## MgCoO2 in Pmn21
r2SCAN results
remark: not the ground state
average electron effective mass: 0.31 m0

## Li2Mg3As2Te in P4/mmm
PET-OMAD-S (machine-learned potential) results
heat of formation: -0.56 eV atom⁻¹

## rhombohedral BaTiO3 in R3m
r2SCAN results
V/N: 13.1 Å³ per atom
experiment: volume 12.84 Å³/atom (diffraction)

## SiGe in R3m
PBEsol results
computed band gap: 0.38 eV
experiment: Si0.5Ge0.5 (alloy, amorphous): optical gap 1.43 eV (film, hydrogenated a-Si,Ge:H, about 50 at.% Ge, magnetron sputtered, Tauc plot)

## HfFe6Si6 in P6/mmm
PBE results
remark: not the ground state
heat of formation: -0.47 eV atom⁻¹

## Zn2InGaO5 in P63/mmc, +3% biaxial strain in the (0001) plane
PBE+D3(BJ) results
orientationally averaged effective hole mass (harmonic average): 2.913 m0

## rhombohedral BiFeO3 in R3c, at 10 GPa
PBE0 results
computed band gap: 3.92 eV

## ordered NiGe0.25Si0.75 in Pm
PBEsol results
heat of formation: -0.52 eV atom⁻¹

## PtPdSi in Pm, +1.5% biaxial strain in the (001) plane
PBEsol results
distance from platinum to the furthest atom in its first coordination sphere: 2.928 Å
strain component in the direction normal to (001): -2.002 %

## YSc4AlN6 in Pm, +3.6% shear strain between [001] and [010]
HSE06 results
computed band gap: 1.14 eV

## ordered W0.5Mo0.5Se2, ultrathin sheet, +3% biaxial strain in its plane
PBE0@PBE results
EA: 3.60 eV

## ordered VSn0.5Ge0.5 in Pmmm
PET-OMat-S (machine-learned potential) results
minimum optical phonon frequency ω_min at the Γ point (imaginary modes negative): -107.1 1/cm

## TaCrN2 in P-3m1, on the lattice of TaMoN2
PW91 results
density of states N(E) averaged over approximately EF ± 0.2 eV: 0.619 states/eV per atom
average vF: 2.642 10⁵ m/s
DOS spin polarization near EF: 22.17 %
maximum spin magnetic moment on a single atom: 1.525 μ_B

## delafossite CuAlO2 in R-3m, -1.6% biaxial strain in the (0001) plane
PBE results
remark: doubtful
orientationally averaged effective hole mass (harmonic average): 1.854 m0
experiment: unstrained CuAlO2 (delafossite 3R, R-3m): hole mass 0.6 m_e (single crystal, in the basal plane, 300 K, ARPES)

## Pb3Co2Ge4O14 in P1
PBE+U results
maximum spin magnetic moment on a single atom: 2.980 μ_B

## NaBiS2 in R-3m, +1.6% biaxial strain in the (0001) plane, other dimensions held
HSE06@PBE results
computed band gap: 2.02 eV
experiment: NaBiS2 (alloy, Fm-3m): band gap 1.4 eV (nanostructure, optical absorption)